Computed values

crystal  symmetry  system  method  result  experimental value
indium nitride (InN)  -  -  HSE06  computed smallest direct gap 0.547 eV  band gap 0.7 eV (approximate)
PdNiSi2  P21/m  -  r2SCAN  DOS near E_F (about ±0.4 eV) 0.267 states/eV per atom  -
SnGeS2  Cmc21  -  vdW-DF-cx  hole effective mass (harmonic mean over directions) 0.270 mₑ  -
S4SnZr  No. 10  +2% [001] uniaxial strain  PBE+D3(BJ)  E_strained − E_unstrained 2.576 meV per atom; stress along the uniaxial loading direction (positive for tension) 1.886 GPa  -
B2 RuZr  -  -  PBEsol  density ρ 9.456 g cm⁻³; average distance from each atom to its closest neighbor 2.799 Å; lattice parameter a 3.232 Å; avg. NN distance at the Zr site (8 neighbors) 2.799 Å  a = 3.25 Å (diffraction)
Mg2O5Zn3  No. 44  -1.5% [100] uniaxial strain  rigid-ion Morse (force field)  E_strained − E_unstrained 0.817 meV per atom; stress along the uniaxial loading direction (positive for tension) -1.500 GPa  -
CdO6Sn5  No. 8  -  PBE+D3(BJ)  density ρ 6.393 g cm⁻³; average distance from each atom to its closest neighbor 2.203 Å; lattice parameter a 10.32 Å; b 5.454 Å; c-axis length 7.666 Å; conventional unit cell angle β 105.2 deg  -
Mo2N4NbZr  No. 10  ε_biax = +1.5% in the (001) plane  r2SCAN  volume 11 Å3/atom  -